{"compound": "trigonal AgInS2", "space_group": "P3m1, No. 156", "method": "DFT-r2SCAN", "average DOS within approximately ±0.4 eV of the Fermi level [states/eV per atom]": 0.126}
{"compound": "(100)-oriented tetragonal ordered ZnS0.8Te0.2 surface", "space_group": "I-4m2, No. 119", "system": "7.9 Å film", "method": "DFT-PBE", "E_vac − E_CBM [eV]": 3.72}
{"compound": "orthorhombic LuSc2TaO7", "space_group": "C2221, No. 20", "method": "DFT-PBE", "remark": "doubtful", "hole conductivity effective mass (directional harmonic mean) [mₑ]": 1.757}
{"compound": "tetragonal LiF", "space_group": "I4/mmm, No. 139", "system": "Zn-for-Li substitution, under +0.5% of biaxial strain in the (001) plane, 1 in 16", "method": "DFT-PBE", "calculated maximum gap around the Fermi energy [eV]": 5.110, "calculated occupied-unoccupied gap [eV]": 0.193, "lab value": "undoped LiF (rock salt, Fm-3m): band gap = 13.7 eV (mostly low-temperature values)"}
{"compound": "rhombohedral GaS", "space_group": "R-3m, No. 166", "system": "2D form, 2 layers", "method": "PBE+D3(BJ)", "cleavage energy [J/m^2]": 0.29}
{"compound": "monoclinic Fe4CoPt2Ni", "space_group": "Cm, No. 8", "method": "PET-OMat-S (machine-learned potential)", "formation energy [eV per atom]": -0.12}
{"compound": "(110)-oriented GaP surface", "system": "17.3 Å film", "method": "MS2", "E_vac − E_CBM [eV]": 4.29, "lab value": "electron affinity = 3.45 eV (single crystal, (110) face, cleaved surface, approximate preliminary value, photoemission)"}
{"compound": "(001)-oriented monoclinic La2CdSnO6 surface", "space_group": "P21/c, No. 14", "system": "9.0 Å film", "method": "PBE0@PBE", "calculated lowest direct band-gap energy E_dir [eV]": 4.011}
{"compound": "(100)-oriented orthorhombic CoCuAl2 surface", "space_group": "Pmn21, No. 31", "system": "8.3 Å film", "method": "DFT (LDA)", "average DOS within approximately ±0.2 eV of the Fermi level [states/eV per atom]": 0.402}
{"compound": "wurtzite CdTe", "method": "DFT-PBE", "a [Å]": 4.676, "c-axis lattice parameter [Å]": 7.665, "lab value": "a = 4.57, c = 7.47 Å (hexagonal)"}
{"compound": "orthorhombic PtPdSi2", "space_group": "Pmc21, No. 26", "system": "under +2.4% of biaxial strain in the (010) plane (on the ordered crystal's own axes)", "method": "DFT-PBE", "a [Å]": 3.642, "cell parameter along the b axis [Å]": 5.944, "c-axis lattice parameter [Å]": 5.759}
{"compound": "rhombohedral Co3Ge2SeS", "space_group": "R3m, No. 160", "method": "DFT-PBEsol", "density ρ [g/cm^3]": 7.510, "nearest-neighbor distance averaged over all atoms [Å]": 2.255, "a [Å]": 5.121, "c-axis lattice parameter [Å]": 12.65, "mean Se–neighbor distance (3 nearest neighbors) [Å]": 2.245, "mean S–neighbor distance (3 nearest neighbors) [Å]": 2.111}
{"compound": "hexagonal MoSeTe", "space_group": "P63mc, No. 186", "system": "neutral antisite Mo on the Te sublattice, 24-atom cell", "method": "rev-vdW-DF2", "total spin magnetic moment of the cell [Bohr magnetons]": 1.998, "largest single-site spin moment (m_max) [Bohr magnetons]": 1.137}
{"compound": "PdNiAuAg", "space_group": "Cm", "system": "Cu substituting for Pd, 11.1% Cu", "method": "DFT-PBE", "remark": "doubtful", "average DOS within approximately ±0.4 eV of the Fermi level [states/eV per atom]": 0.896, "spin polarization near the Fermi level [%]": -37.42}
{"compound": "CaMg3H8", "space_group": "Immm", "system": "neutral H vacancy (next to 1 Ca, 1 H and 2 Mg), 24-atom cell", "method": "mBJ", "total spin magnetic moment of the cell [Bohr magnetons]": 1, "largest single-site spin moment (m_max) [Bohr magnetons]": 0.073}
{"compound": "CsCl-type BeNi", "method": "DFT-r2SCAN", "mean atomic volume [Å3/atom]": 8.7}
{"compound": "(100)-oriented orthorhombic FeCoNi surface", "space_group": "Imm2, No. 44", "system": "4.8 Å film", "method": "DFT (LDA)", "surface energy γ [J/m^2]": 3.01}
{"compound": "trigonal Ga3P2Sb", "space_group": "P3m1, No. 156", "system": "Te-for-Sb substitution (site 2 of 2), 16.7% Te", "method": "DFT-PBEsol", "a [Å]": 3.992, "c-axis lattice parameter [Å]": 19.88, "avg. dopant–NN distance (4 neighbors) [Å]": 2.657, "lattice volume change on a per-atom basis [%]": 0.595}
{"compound": "trigonal TaMoSe3Te", "space_group": "P3m1, No. 156", "system": "neutral interstitial Cu, 24-atom cell", "method": "rev-vdW-DF2", "greatest distance moved by any host atom [Å]": 0.296}
{"compound": "(110)-oriented tetragonal NbN surface", "space_group": "I41md, No. 109", "system": "5.1 Å film", "method": "DFT-r2SCAN", "calculated energy gap [eV]": 0.26, "lab value": "bulk NbN (Fm-3m): band gap = 0 eV (a metal, no gap)"}
{"compound": "monoclinic GaAl5N6", "space_group": "Cm, No. 8", "method": "r²SCAN+D3(BJ)-ATM", "calculated maximum gap around the Fermi energy [eV]": 4.139, "calculated occupied-unoccupied gap [eV]": 4.139}
{"compound": "phenacite-type Ge3N4", "method": "PET-OMAD-S+D3(BJ) (machine-learned potential)", "formation energy [eV per atom]": -0.27, "lab value": "Ge3N4 (phase not stated): formation enthalpy = -61.9 kJ/mol (298 K)"}
{"compound": "rock-salt YSb", "space_group": "Fm-3m", "system": "(001) surface, 15.3 Å film", "method": "r²SCAN+rVV10", "calculated energy gap [eV]": 0.00}
{"compound": "PtPdSe2S2", "system": "2D form", "method": "DFT-r2SCAN", "remark": "doubtful", "E_vac − E_CBM [eV]": 4.34}